DFT results

Formula & Space group & Case & experiment & Theory & Result \\
\hline
Li-Zn-Au-Sn compound LiZnAuSn & No. 216 & at 1.5 GPa & - & DFT-LDA & volume per atom 16.4 Å³ per atom \\
PtSSe & - & atomically thin sheet & - & HSE06 hybrid DFT & computed minimum direct band gap 2.369 eV \\
Al$_{3}$As$_{2}$Sb & No. 156 & +1.5% biaxial strain in the (10-10) plane, other dimensions held & - & PET-OMat-S (machine-learned potential) & frequency of the lowest Γ-point optical mode (negative values denote imaginary frequencies) 53.50 cm-1 \\
GaAlNAs & R3m & - & - & AM05 & electronic DOS in a window of about ±0.2 eV centered on the Fermi energy 0.143 states/eV per atom \\
barium oxide (BaO$_{2}$) & No. 62 & - & - & AM05 & E − E(I4/mmm) 13.88 meV per atom \\
CuFCl & No. 216 & - & - & PBE+U & electronic DOS in a window of about ±0.2 eV centered on the Fermi energy 1.409 states/eV per atom; mean magnitude of the group velocity on the Fermi surface 0.828 10⁵ m/s; spin polarization ratio near the Fermi energy -99.90 %; largest single-site spin moment (m$_{max}$) 0.465 μB \\
alpha-Ta & - & - & volume 18.01 Å³/atom (diffraction) & RPBE & volume per atom 18.6 Å³ per atom \\
Ni-Hf compound NiHf$_{2}$ & No. 225 & - & - & DFT-LDA & frequency of the lowest Γ-point optical mode (negative values denote imaginary frequencies) 154.0 cm-1 \\